At the mBJ level, stannite Cu2CdSiTe4 (-3% uniaxial strain along [100], other dimensions held) shows a theoretical VBM–CBM gap of 0.95 eV.
According to PBEsol, T′-La2CuO4 in I4/mmm (+2% biaxial strain in the (110) plane) has a theoretical VBM–CBM gap of 0.00 eV.
According to HSE06, NbIn3 in Fmmm, orthorhombic has a theoretical VBM–CBM gap of 0.00 eV.
According to HSE06, RbMg4Sb3 in P4/mmm, tetragonal (at 8 GPa) has a theoretical VBM–CBM gap of 0.70 eV.
According to optB88-vdW, NaScAs2O7 in C2 has a theoretical VBM–CBM gap of 3.92 eV.
According to HSE06, EuNi3 in R-3m has a theoretical VBM–CBM gap of 0.00 eV.
According to HSE06, ScZrSiGeAs2 in Pmm2, orthorhombic has a theoretical VBM–CBM gap of 0.00 eV.
According to LDA, CaGe2Ir2 in I4/mmm, tetragonal has a theoretical VBM–CBM gap of 0.00 eV.
At the DD-RSH-CAM level, ordered Mg0.5Zn0.5Te in P-4m2, tetragonal shows a theoretical VBM–CBM gap of 3.00 eV.
At the optB86b-vdW level, Fr2WOCl5 in I4mm, tetragonal (+1% biaxial strain in the (001) plane) shows a theoretical VBM–CBM gap of 0.00 eV.
According to HSE06, NbWSiC3 in P3m1 (-1.6% biaxial strain in the (10-10) plane) has a theoretical VBM–CBM gap of 0.00 eV.
According to LAK, Ga2SeTe2 in Imm2, orthorhombic (+3% biaxial strain in the (001) plane) has a theoretical VBM–CBM gap of 1.56 eV. When unstrained Ga2SeTe2 (defect zincblende with ordered vacancy planes, F-43m) is measured, the band gap is 1.22 eV (optical transmission and reflectance).
According to PBEsol, LuSi2NbO8 in I-4, tetragonal has a theoretical VBM–CBM gap of 2.78 eV.
At the HSE12s level, SnPtS2TeSe in C2/m, monoclinic shows a theoretical VBM–CBM gap of 0.98 eV.
According to LDA, B4N2PAs in P3m1, trigonal (+2.25% shear strain between [11-20] and [0001]) has a theoretical VBM–CBM gap of 0.00 eV.
According to mBEEF, Ag2PbSeTe2 in Cmc2_1, orthorhombic has a theoretical VBM–CBM gap of 0.00 eV.